Computed values

orthorhombic RhZnScO4 (Imma) by AM05 → formation energy -1.97 eV per atom
orthorhombic PdKRbCl4 (Pmmm) by PBEsol → volume 30.1 Å³ per atom
monoclinic BiIr2SbP2 (P2_1) by PBEsol (remark: doubtful) → static dielectric constant 33.7
beta-cristobalite-type germania (I-42d) by PET-MAD-S 1.6+D3(BJ) (machine-learned potential) → volume 15.6 Å³ per atom; vs experimental value: GeO2 (P42/mnm): volume 9.26 Å³/atom (diffraction)
trigonal Ga2Ni3Mn (P-3m1) by HSE06 (remark: doubtful) → formation energy -0.43 eV per atom
ScZrAl (I4mm) by HSE12 → lowest optical phonon at the zone centre (negative if imaginary) 195.7 cm⁻¹
orthorhombic zinc germanium nitride, -2% [100] uniaxial strain by PBEsol → volume 11.2 Å³ per atom; vs experimental value: unstrained ZnGeN2 (Pna21): volume 11.40 Å³/atom (diffraction)
rhombohedral KNbO3 (R3m), -1% biaxial strain in the (11-20) plane by r2SCAN → static dielectric constant 43.4; vs experimental value: unstrained KNbO3 (Amm2): static permittivity 1000 (component relevant to r42)
monoclinic PbSnCu4S6 (Cm) by r2SCAN → lowest optical phonon at the zone centre (negative if imaginary) 49.96 cm⁻¹
LaYCu2In6 (Amm2) by MACE-MPA-0 (machine-learned potential) → volume 23.8 Å³ per atom
hexagonal InMo4B2P (P-6m2) by HSE06 → theoretical band gap 0.00 eV
tetragonal NbMoY2Si2 (P-4m2) by PET-OMat-S (machine-learned potential) → elastic constant C11 116.3 GPa, elastic constant C12 130.9 GPa, elastic constant C13 61.56 GPa, elastic constant C33 167.8 GPa, elastic constant C44 62.60 GPa